Calculated properties

Compound	Space group	Case	Functional	Result	experimental value
C4PtSnTa4	#156	under an applied pressure of 4.5 GPa	PBEsol	lattice constant a 3.553 Å; lattice constant c 13.91 Å; density 11.86 g/cm³; mean distance to the nearest neighbour 2.123 Å; shortest distance from Pt to its first shell of neighbours 2.509 Å; longest distance from Pt to its first shell of neighbours 2.632 Å	-
disilicon dinitride oxide	#36	(010) in-plane biaxial strain of -3%	PBEsol	lattice constant a 8.663 Å; lattice constant b 5.590 Å; lattice constant c 4.722 Å; density 2.910 g/cm³; mean distance to the nearest neighbour 1.657 Å; shortest distance from O to its first shell of neighbours 1.623 Å	Si2N2O (Cmc21): a = 8.871, b = 5.491, c = 4.85 Å (diffraction, on the paper's own axes); unstrained Si2N2O (sinoite, Cmc21): density = 2.84 g/cm³ (calculated from X-ray cell)
HgMgTe3Zn	#44	+1% [010] uniaxial strain	PBEsol	lattice constant a 4.463 Å; lattice constant b 4.526 Å; lattice constant c 18.94 Å; density 5.843 g/cm³; mean distance to the nearest neighbour 2.720 Å; shortest distance from Zn to its first shell of neighbours 2.651 Å	-
HfTi3O8	C222	-	PBEsol	lattice constant a 5.412 Å; lattice constant b 9.852 Å; lattice constant c 5.419 Å; density 5.173 g/cm³; mean distance to the nearest neighbour 1.941 Å; shortest distance from Ti to its first shell of neighbours 1.912 Å	-